Calculations on Ge2 Ni1 Pt5 Si1 in Pm with MACE-MPA-0 (machine-learned potential) yield a shear modulus (VRH average) of 33.45 GPa, an aggregate Young's modulus Y (VRH) of 94.39 GPa, a polycrystalline Poisson's ratio ν (Hill average) of 0.411, a polycrystalline longitudinal sound velocity of 3.847 km/s, a polycrystalline transverse sound velocity of 1.497 km/s and an elastic Debye temperature θ<sub>D</sub> of 205.2 K.
With DFT-PBEsol, we obtain for Li1 Mo1 Na1 O6 Zr1 in R3 (on the lattice of NaLiTiMoO6) an average nearest-neighbor distance of 1.952 angstrom and an average distance from the Zr site to its 3 nearest neighbors of 1.976 angstrom.
With SevenNet-0 (machine-learned potential), we obtain for VWSi4 in C2/m a volume of 13.3 Å^3/atom.
With SevenNet-0+D3(BJ) (machine-learned potential), we obtain for Ge3 Ru4 Si1 in R3 (-1.5% biaxial strain in the (0001) plane) a strain energy per atom of 4.475 meV per atom and a mean in-plane stress σ<sub>∥</sub> (positive = tensile) of -3.611 GPa.
Calculations on Al3 Cu2 Ir1 in Fmm2 (on the lattice of CoCu2Al3) with DFT-PBE yield a D(E) averaged from about 0.2 eV below to about 0.2 eV above E<sub>F</sub> of 0.347 states/eV per atom.
Calculations on zinc-blende InP in F-43m with DFT-PBEsol yield a volume of 25.4 Å^3/atom. As measured, it has a volume of 25.03 Å³/atom (diffraction).
Calculations on Ag1 S2 Y1 in R-3m with HSE06@PBE yield a theoretical E<sub>g</sub>^dir of 3.356 eV.
Calculations on Ce1 Co1 O3 in R-3c with PET-OMat-S (machine-learned potential) yield an elastic stiffness coefficient c<sub>11</sub> of 93.89 GPa, an elastic stiffness coefficient c<sub>12</sub> of 152.1 GPa, an elastic stiffness coefficient c<sub>13</sub> of 21.05 GPa, an elastic stiffness coefficient c<sub>33</sub> of 107.2 GPa and an elastic stiffness coefficient c<sub>44</sub> of 27.58 GPa.
Calculations on As1 Hg1 Na1 S3 in Cc with PBE0@PBE yield a theoretical E<sub>g</sub>^dir of 3.406 eV.
With DFT-PBEsol, we obtain for La1 O6 Pb2 Ta1 in R-3 (remark: doubtful: it includes the strain energy of another functional's geometry) a formation energy per atom of -2.35 eV/atom.
Calculations on O7 Sc1 Ti2 Y1 in C2 (+1% uniaxial strain along [100]) with SevenNet-l3i5 (machine-learned potential) yield a volume of 14.2 Å^3/atom.
Calculations on rutile manganese(II) fluoride in P4<sub>2</sub>/mnm (+2.4% biaxial strain in the (001) plane) with PW91 (remark: not the ground state) yield a lowest zone-centre optic mode frequency (negative when imaginary) of -57.05 cm-1.
Calculations on Au1 Co1 Sn8 in C222 with DFT-PBE yield a D(E) averaged from about 0.2 eV below to about 0.2 eV above E<sub>F</sub> of 0.383 states/eV per atom.
Calculations on AgPb2 in P6/mmm with DFT-PBE yield a D(E) averaged from about 0.2 eV below to about 0.2 eV above E<sub>F</sub> of 0.516 states/eV per atom and an average v<sub>F</sub> of 8.401 10⁵ m/s.
Calculations on lithium niobate in C2/m with WC (remark: doubtful: it includes the strain energy of another functional's geometry) yield an E − E(R-3) of 29.95 meV per atom.
With DFT-PBE, we obtain for stannite Cu<sub>2</sub>HgSnSe<sub>4</sub> in I-42m a volume of 25.6 Å^3/atom. Measurements on Cu2HgSnSe4 (I-42m) find a volume of 24.25 Å³/atom (diffraction).